First-principles data

Ba2NiO3 (Cmcm) by PBE+U → average volume per atom 18.3 Å³ per atom
OsSBr9 (R3, #146) by r2SCAN+rVV10 → average volume per atom 33.8 Å³ per atom
CsSrBi (P4/nmm, #129) by DFT-r2SCAN → average volume per atom 50.6 Å³ per atom
Cr2BF9 (P4132, #213) by r2SCAN+U+rVV10 → average volume per atom 12.4 Å³ per atom
sulvanite-type Cu3TaSe4 (P-43m, #215) by r2SCANh → average volume per atom 22.9 Å³ per atom
Na3AlN2 (Ibam, #72) by DFT-PBE → average volume per atom 14.5 Å³ per atom
LiBiS2 (R-3m) by r2SCAN+D4 → average volume per atom 21.2 Å³ per atom
GdNi2Al3 (P6/mmm) by DFT-r2SCAN → average volume per atom 15.8 Å³ per atom
Mo2NiB2 (Immm) by DFT-r2SCAN → average volume per atom 10.2 Å³ per atom [measured: volume 10.23 Å³/atom (diffraction)]
Co3Se2 (P42/nnm, #134) by DFT-r2SCAN → average volume per atom 16.3 Å³ per atom
Li2CoH7 (P42nm) by DFT-r2SCAN → average volume per atom 6.8 Å³ per atom
CrTe (P-3m1) by r2SCAN+rVV10 → average volume per atom 29.1 Å³ per atom [measured: CrTe (P63/mmc): volume 21.31 Å³/atom (diffraction)]
Tm2Te3 (Fddd, #70) by r2SCAN+rVV10 → average volume per atom 33.0 Å³ per atom
SnBi2 (R-3m, #166) by DFT-r2SCAN → average volume per atom 37.1 Å³ per atom
Pd2BrCl3 (P-1) by r2SCAN+rVV10 → average volume per atom 24.0 Å³ per atom
NaNiAlO4 (P2/m) by r2SCAN+rVV10 → average volume per atom 9.5 Å³ per atom
Tl2Sn2S3 (C2/c, #15) by r2SCAN+rVV10 → average volume per atom 27.3 Å³ per atom
TiW4C5 (P63/mmc, #194), non-spin-polarized by DFT-PBE → average volume per atom 10.6 Å³ per atom
Sr2Cu3O4Br2 (I4/mmm, #139) by DFT-PBE → average volume per atom 19.1 Å³ per atom [measured: volume 18.22 Å³/atom (diffraction)]
MgSn (P4/mmm) by DFT-PBE → average volume per atom 24.1 Å³ per atom
VFe2B2 (Pmmn, #59) by DFT-PBE → average volume per atom 9.3 Å³ per atom
Cs3CoO3Br (P-1, #2) by r2SCAN+U → average volume per atom 26.7 Å³ per atom
Mn5O8 (C2/m, #12) by r2SCAN+rVV10 → average volume per atom 10.2 Å³ per atom [measured: volume 10.42 Å³/atom (diffraction)]
CsCuO (Cmcm, #63) by r2SCAN+rVV10 → average volume per atom 25.2 Å³ per atom [measured: volume 25.60 Å³/atom (diffraction)]